When Co₄Cu (I4/m, no. 87) (at the lattice parameters of Ir₄Cu) is calculated with r²SCAN, the electronic density of states near the Fermi level (within about 0.2 eV) is 0.936 states/eV per atom, the spin polarisation in the vicinity of the Fermi level is -70.38 % and the largest on-site spin moment is 2.060 μB.
We ran PBEsol on La2TaNbO8 (P-1) and found that its volume is 13.5 A^3/atom.
When Al5CoPd3Pt (Pmm2) is calculated with MACE-MPA-0 (machine-learned potential), the lowest ω_opt(Γ) (< 0 if imaginary) is 50.45 cm^-1.
When Nb₃Si₂ (P4/mbm, no. 127) is calculated with PBEsol, the bulk modulus B is 206 GPa.
We ran PBEsol on Zr3TiC2Pb2 (P3m1) and found that its volume is 17.4 A^3/atom.
When KLiSeO₄ (Imm2, no. 44) (ordered variant in F4̄3m) is calculated with r²SCAN, the lattice parameter along the a axis is 5.670 angstrom, the unit-cell edge length b is 5.671 angstrom, the unit-cell parameter c is 8.027 angstrom, the mass per unit volume is 2.432 g/cm3 and the avg. NN distance rNN is 1.907 angstrom.
We ran MS1 on PbZn₇O₈ (P3m1, no. 156) (+4.5% biaxial strain parallel to (0001)) and found that its calculated bandgap is 1.07 eV.
We ran optB88-vdW on Li₂CN₂ (I4/mmm, no. 139) (-0.5% biaxial strain parallel to (001)) and found that its volume is 11.8 A^3/atom. In experiments on unstrained Li2CN2 (I4/mmm), the volume is 11.78 Å³/atom (diffraction).
We ran r2SCAN+rVV10 on PtNi₇ (P6̄m2, no. 187) (-2.4% biaxial strain parallel to (0001)) and found that its electronic density of states near the Fermi level (within about 0.2 eV) is 1.307 states/eV per atom, its spin polarisation in the vicinity of the Fermi level is -77.27 % and its largest on-site spin moment is 0.796 μB.
When LaSH (P6̄m2, no. 187) is calculated with PET-OMAD-S (machine-learned potential), the E_form is -1.47 eV/atom.
When Mn₄Rh₄CoIr₃Si₄ (P4̄3m, no. 215) is calculated with PBEsol, the lattice parameter along the a axis is 5.894 angstrom, the mass per unit volume is 11.19 g/cm3 and the avg. NN distance rNN is 2.522 angstrom.
We ran PBEsol on SbSO (I4/mmm, no. 139) (6 GPa) and found that its volume is 15.9 A^3/atom.
When RbHgTlCl6 (P312) is calculated with PBEsol, the bulk modulus B is 15 GPa.
When ordered ZnSe₀.₁₂₅Te₀.₈₇₅ (Pmm2, no. 25) (sheared by +3.6% between the [100] and [001] axes) is calculated with PBEsol (remark: doubtful), the optical extinction coefficient at a wavelength of 193 nm is 2.482.
When Sc3Cu4 (I4/mmm) (+1.6% biaxial strain in the (001) plane, other dimensions held) is calculated with GAM, the magnetic moment per atom is 0.07 μB per atom.
When ScGa₂Al₄P₇ (Imm2, no. 44) is calculated with r²SCAN, the volume is 21.2 A^3/atom.
We ran EAM (force field) on Co₂Pt₂PdNi (P4mm, no. 99) and found that its bulk modulus B is 207 GPa.
We ran SCAN0 on Al₂BiSbO₈ (Immm, no. 71) and found that its calculated smallest valence-to-conduction band gap at the same k-point is 3.070 eV.
We ran r2SCAN+rVV10 on Ir₂PtCu (P4/mmm, no. 123) and found that its electronic density of states near the Fermi level (within about 0.2 eV) is 1.032 states/eV per atom and its average Fermi velocity is 4.028 10⁵ m/s.
When HfMoN2 (P-6m2) (-1.5% biaxial strain in the (10-10) plane) is calculated with PET-MAD-S 1.6 (machine-learned potential), the strain energy is 6.527 meV atom⁻¹ and the mean in-plane stress σ∥ (positive = tensile) is -6.658 GPa.
When ordered MnSe₀.₅S₀.₂₅Te₀.₂₅ (I4̄2m, no. 121) (at the lattice parameters of Zn₄Se₂STe) is calculated with PBEsol+DMFT, the calculated bandgap is 2.48 eV.
When IrHgS₄ (P2/m, no. 10) is calculated with PBEsol, the lattice parameter along the a axis is 4.417 angstrom, the unit-cell edge length b is 3.633 angstrom, the unit-cell parameter c is 7.115 angstrom, the mass per unit volume is 7.622 g/cm3, the avg. NN distance rNN is 2.298 angstrom and the conventional-cell β is 96.23 °.
When Co₇AgNi₂ (P3m1, no. 156) is calculated with PBEsol, the E_form is 0.12 eV/atom.
When La6IrO12 (R-3) (+2% biaxial strain in the (0001) plane) is calculated with HSE06 (remark: doubtful: the run may have ended in a false, metastable or unconverged electronic or spin state), the calculated bandgap is 0.55 eV.
We ran HSE06 on NiCuIn (Imma, no. 74) (4.5 GPa) and found that its calculated bandgap is 0.00 eV.
When W6AgSe8 (R-3) is calculated with r²SCAN, the bulk modulus B is 53 GPa.
When Ti₄Ru₂CoCu (Amm2, no. 38) is calculated with r²SCAN, the E_form is -0.49 eV/atom.
We ran WC on CrCu₅As (P4/mmm, no. 123) (remark: not the ground state; doubtful: it includes the strain energy of another functional's geometry) and found that its E_form is 0.25 eV/atom.
We ran r²SCAN on LiLuPtGe (F4̄3m, no. 216) and found that its directionally averaged hole effective mass (harmonic mean) is 0.192 m_e, its isotropic shear modulus μ (Hill approximation) is 45.38 GPa, its Hill-averaged Young's modulus is 120.1 GPa, its elastic constant C11 is 149.1 GPa and its elastic constant C12 is 95.21 GPa.
When HgS (Pm-3m) is calculated with PBEsol, the volume is 19.5 A^3/atom. Experiment gives HgS (F-43m) a volume of 25.05 Å³/atom (diffraction).
We ran r²SCAN on Al₃N₂As (Cmc2₁, no. 36) (remark: doubtful) and found that its directionally averaged hole effective mass (harmonic mean) is 0.995 m_e.
When LiNbRuGe (F4̄3m, no. 216) (at the lattice parameters of LiNbRuSi) is calculated with LDA, the bulk modulus B is 220 GPa.